[PET-OMAD, Reuss's bound at 300 K, on a structure that the potential relaxed and DFT didn't] CaTiSiO5 (C2/c): bulk modulus K = 115 GPa; vs measured: bulk modulus = 131.4 GPa (titanite A2/a, isothermal, high-pressure A2/a phase, fit to data above 3.6 GPa, K' fixed at 4, high-pressure X-ray diffraction)
[revPBE+D3] reedmergnerite (NaSi3BO8): bulk modulus K = 72 GPa; vs measured: bulk modulus = 69.8 GPa (triclinic feldspar, B ordered in T1o, single crystal, 300 K, high-pressure single-crystal X-ray diffraction)